Calculated properties

When ReS2SeSnTe [Cm] ((010)-plane biaxial strain: -3%) is calculated with DFT-r2SCAN, the lattice parameter along the a axis is 12.11 angstrom, the cell parameter along the b axis is 7.135 angstrom, the c lattice constant is 8.861 angstrom, the density is 6.752 g/cm³, the average nearest-neighbor distance ⟨d_NN⟩ is 2.468 angstrom and the minimum first-shell coordination distance d_min of S is 2.331 angstrom. We ran MACE-MPA-0 (machine-learned potential) on GeLaO6Te [P312] and found that its V/N is 14.1 A^3/atom. When Ba2O5W [Pnma] (applied [001]–[100] shear of +2.25%) is calculated with DFT-PBEsol, the E_strained − E_unstrained is 1.193 meV/atom and the shear component of the stress tensor is 1.123 GPa. We ran DFT (LDA) on SSeSi [Pm] (remark: doubtful: it includes the strain energy of another functional's geometry) and found that its ΔE relative to the Pbcm ordered structure (33% unlike pairs) is 2.308 meV/atom. We ran r2SCAN+rVV10 on YAgSTe [R-3m] and found that its electron effective mass m* is 0.60 m₀. We ran DFT-r2SCAN on Co2CuNiO4 [P2/m] and found that its density is 6.547 g/cm³, its average nearest-neighbor distance ⟨d_NN⟩ is 1.845 angstrom, its lattice parameter along the a axis is 4.892 angstrom, its cell parameter along the b axis is 2.804 angstrom, its c lattice constant is 5.856 angstrom and its angle between the a and c axes of the conventional cell is 106.2 degrees. When BCu2GaSe4 [Ama2] is calculated with DFT (LDA), the density of states within about 0.4 eV of the Fermi energy is 0.116 states/eV per atom. We ran PET-OMat-S (machine-learned potential) on NpSi3 [P4/mmm] and found that its V/N is 16.1 A^3/atom. We ran DFT-PBEsol on Au5In4Ni [C2/m] and found that its bulk modulus is 104 GPa. We ran DFT-r2SCAN on Cu2GeSTe2 [Imm2] (+0.75% shear strain between [100] and [010]) and found that its average nearest-neighbor distance ⟨d_NN⟩ is 2.386 angstrom, its minimum first-shell coordination distance d_min of Te is 2.548 angstrom and its longest Te–neighbour distance in the first coordination sphere is 2.618 angstrom. We ran DFT (LDA) on GeO2SiSr6 [P4/mmm] and found that its formation energy is -1.57 eV per atom. We ran MN12-SX on As2SSe2 [C2/m] (under 2 GPa) and found that its electron effective mass m* is 0.18 m₀. We ran HSEsol on AlAs2In5P4 [P3m1] ((11-20)-plane biaxial strain: +1%) and found that its computed E_g^dir is 0.797 eV. When Pb4CdTe5 [C2/m] is calculated with GFN1-xTB (tight binding), the V/N is 30.0 A^3/atom. We ran DFT-PBEsol on CuMnPt2Sn2Ti2 [P-4m2] and found that its transverse acoustic velocity v_T in polycrystalline form is 2.051 km s⁻¹ and its elastic Debye temperature θ_D is 275.3 K. When ClLiO4 [P4_2/nmc] is calculated with DFT (LDA), the electron effective mass m* is 0.69 m₀. When CrF6Hf [I4/mmm] (under 3 GPa) is calculated with DFT-HSE06 (remark: doubtful), the computed electronic band gap is 3.16 eV. We ran DFT-HSE06 on Fe5Ir4 [I4/mmm] (applied [110]–[001] shear of +1.2%) (remark: not the ground state) and found that its magnetic moment per atom is 1.78 μB per atom. We ran DFT-r2SCAN on CuNbO3 [C2/m] and found that its V/N is 13.7 A^3/atom. Experimentally, CuNbO3 (C2/m) has a volume of 13.54 Å³/atom (diffraction). We ran r2SCAN+D3(BJ)-ATM on AlC3Ge2NSi [Pm] and found that its directionally averaged hole effective mass (harmonic mean) is 0.550 m₀. When Al4CdGa2La [P4/mmm] is calculated with PBEsol+D3, the formation energy is -0.22 eV per atom. When C8H16N2O8S2 [P-1] (-1.5% strain along the [001] axis, no transverse cell relaxation) is calculated with rVV10, the E_strained − E_unstrained is 0.187 meV/atom and the stress along the uniaxial loading direction (positive for tension) is -0.519 GPa. We ran rev-vdW-DF2 on Pt4S10Sn [C2/m] (under 1.5 GPa) and found that its directionally averaged hole effective mass (harmonic mean) is 0.682 m₀. We ran TM on Ca3Mn2CoRu3P6 [F222] and found that its density of states within about 0.4 eV of the Fermi energy is 0.557 states/eV per atom. When Cu3Ga3Se8Si [P-4] is calculated with MGGAC, the computed electronic band gap is 1.80 eV. When AlMgScTe4 [I-4] is calculated with DFT-r2SCAN, the elastic Debye temperature θ_D is 167.9 K. When O6Si2Sn [C222] (under 5 GPa) is calculated with DFT-r2SCAN, the lattice parameter along the a axis is 5.147 angstrom, the cell parameter along the b axis is 9.146 angstrom, the c lattice constant is 5.821 angstrom, the density is 3.283 g/cm³ and the average nearest-neighbor distance ⟨d_NN⟩ is 1.633 angstrom. When AlPRb [C2/m] is calculated with DFT-PBEsol, the bulk modulus is 31 GPa. We ran DFT-HSE06 on Ag3OPTe3 [Cm] and found that its mean first-shell distance ⟨R⟩ for the Te site is 2.650 angstrom. When Ag2BiIn5Ni2 [P3m1] ((0001)-plane biaxial strain: -3%) is calculated with r2SCAN+rVV10, the average in-plane stress (tensile positive) is -3.337 GPa. We ran DFT-PBEsol on Fe2Ni3Pd4 [C2/m] and found that its V/N is 12.6 A^3/atom. We ran r2SCAN+D3(BJ) on VSnPtS6 [Cm] and found that its density of states within about 0.2 eV of the Fermi energy is 0.202 states/eV per atom, its spin polarisation in the vicinity of the Fermi level is 69.21 % and its highest spin magnetic moment among all atomic sites is 1.218 μ_B.